[DFT (PBEsol)] ZnGe4S5 in #139: volume per atom = 18.5 A^3/atom
[DFT (PBE)] MnCoPd3Ni3 in #99, +2% uniaxial strain along [001]: volume per atom = 13.1 A^3/atom
[DFT (PBEsol)] Zr4O7Se in Pmm2: volume per atom = 13.5 A^3/atom
[MACE-MPA-0 (machine-learned potential)] In2GaAs3 in #156: volume per atom = 27.8 A^3/atom
[CHGNet 0.3.0+D3(BJ) (machine-learned potential)] HfSn3Se8 in #164: volume per atom = 24.7 A^3/atom
[DFT (LDA)] t-ZrO2 (remark: doubtful): volume per atom = 10.8 A^3/atom [measured: volume = 11.13 Å³/atom (diffraction)]
[PBE+U] CaCoP2O7 in #2: volume per atom = 12.3 A^3/atom [measured: volume = 11.65 Å³/atom (diffraction)]
[DFT (PBE)] Zn3HgSSe2Te in #6: volume per atom = 25.8 A^3/atom
[SevenNet-0+D3(BJ) (machine-learned potential)] La4P2O3 in #187: volume per atom = 21.5 A^3/atom
[PET-OMat-S (machine-learned potential)] MoNi in #187: volume per atom = 13.4 A^3/atom
[DFT (r2SCAN)] TiTaNbC3 in #107, -1.6% biaxial strain in the (001) plane: volume per atom = 10.6 A^3/atom
[r²SCAN+rVV10] MoSTe in #160: volume per atom = 21.3 A^3/atom
[PET-OMat-S (machine-learned potential)] TaNbN2 in #25: volume per atom = 11.0 A^3/atom
[PET-MAD-S 1.6 (machine-learned potential)] NaCu3S2 in C2/m: volume per atom = 16.4 A^3/atom
[DFT (PBEsol)] BaCo2As2 in #139, +4.5% biaxial strain in the (001) plane: volume per atom = 19.2 A^3/atom
[DFT (PBE)] LuTi2S4I in P4/mmm: volume per atom = 25.3 A^3/atom
[DFT (LDA)] HfVS4 in #12, no spin: volume per atom = 17.9 A^3/atom
[DFT (PBE)] Au in #225: volume per atom = 17.9 A^3/atom [measured: volume = 16.96 Å³/atom (diffraction)]
[DFT (PBEsol)] HgZnSSe in #156: volume per atom = 23.9 A^3/atom
[PET-OMat-S (machine-learned potential)] kesterite Cu2ZnSnS4: volume per atom = 20.3 A^3/atom [measured: volume = 20.02 Å³/atom (293 K, diffraction)]
[DFT (PBEsol)] Hf3ZrO8 in #38: volume per atom = 10.9 A^3/atom
[DFT (PBE)] 2H-GaSb, -1% uniaxial strain along [0001]: volume per atom = 29.8 A^3/atom
[PW91] PtPdSi in F-43m: volume per atom = 15.8 A^3/atom
[MACE-MPA-0 (machine-learned potential)] CdSiBi2 in #156: volume per atom = 35.6 A^3/atom
[DFT (PBE)] ScInN2 in #129: volume per atom = 12.3 A^3/atom
[DFT (PBE)] Zn3S2Te in #119, -1.5% biaxial strain in the (001) plane: volume per atom = 22.7 A^3/atom
[vdW-DF-cx] Li2ZrWO6 in #146: volume per atom = 10.9 A^3/atom
[DFT (PBEsol)] Ru2CoCu in Pmm2: volume per atom = 12.2 A^3/atom
[PET-OMAD-S (machine-learned potential)] K3NbO8 in I-42m, +2% biaxial strain in the (110) plane: volume per atom = 15.3 A^3/atom
[DFT (PBEsol)] CSi3 in #160: volume per atom = 14.1 A^3/atom
[DFT (PBEsol)] RhPtAl2 in #123, -2.25% biaxial strain in the (001) plane: volume per atom = 13.7 A^3/atom
[PET-MAD-S 1.6 (machine-learned potential)] WMoO6 in #4, +2.4% biaxial strain in the (001) plane: volume per atom = 13.9 A^3/atom